Simulation summary

HSE06@PBE gives LiNbS₃ (R3c) a theoretical smallest direct gap of 1.887 eV.
HSE06 hybrid DFT gives the (010) surface of YScInN3 (Imm2) (4.7 Å film) a theoretical smallest direct gap of 2.538 eV.
In experiments on bulk TiO2 (anatase, I41/amd), the smallest direct gap is 3.98 eV (experiment quoted from earlier work). r2SCAN meta-GGA gives a (001)-oriented TiO₂ surface (Pnma) (t_film = 4.5 Å) a theoretical smallest direct gap of 2.550 eV.
Experimentally, bulk AgCl (Fm-3m) has a smallest direct gap of 5.15 eV. HSE06@PBE predicts that a (001)-oriented rock salt AgCl surface (Fm3̄m) (t_film = 11.2 Å) has a theoretical smallest direct gap of 3.783 eV.
HSE06 hybrid DFT gives a (100)-oriented Mg₅S₃Te₂ surface (I4̄m2) (t_film = 4.3 Å) a theoretical smallest direct gap of 2.625 eV.
HSE03 predicts that a (112̄0)-oriented In₃GaAlP₅ surface (R3m) (t_film = 6.1 Å) has a theoretical smallest direct gap of 1.222 eV.
r2SCAN+rVV10 predicts that a (0001) film of LiNbO3 (about 9 Å thick, with H for the outermost Li) has a theoretical smallest direct gap of 3.954 eV.
DFT-LDA predicts that a (100)-oriented InGa₂Sb₃ surface (I4̄m2) (t_film = 4.4 Å) has a theoretical smallest direct gap of 0.790 eV.
In the lab, bulk ZnS (zincblende, F-43m) shows a band gap of 3.8 eV (direct). DFT (PBEsol) predicts that a (001)-oriented ZnS surface (P4₂/mnm) (t_film = 15.2 Å) has a theoretical smallest direct gap of 2.361 eV.
In experiments on bulk SiO2 (P42/mnm), the optical gap is 8.75 eV (single crystal, 290 K, optical absorption threshold). HSE06@PBE predicts that the (010) surface of SiO2 (Cc) (4.3 Å film) has a theoretical smallest direct gap of 7.413 eV.
DFT-LDA gives a (112̄0)-oriented AlBN₂ surface (P3m1) (t_film = 4.3 Å) a theoretical smallest direct gap of 1.887 eV.
HSE06@PBE predicts that Ca₂SbCl (P3m1) has a theoretical smallest direct gap of 1.935 eV.
r2SCAN meta-GGA predicts that a (110) film of SiS2 (about 10 Å thick, with Te for the outermost S) has a theoretical smallest direct gap of 1.937 eV.
HSE03 predicts that YScN₂ (P4/mmm) has a theoretical smallest direct gap of 0.814 eV.
Experimentally, CaF2 (Fm-3m) has a smallest direct gap of 11.7 eV (fluorite, single crystal, Γ15-Γ1 interband transition, above exciton peak, reflection spectra). HSE06 hybrid DFT predicts that α-CaF₂ has a theoretical smallest direct gap of 9.762 eV.
HSE06@PBE predicts that KMgAs (P4/nmm) has a theoretical smallest direct gap of 1.809 eV.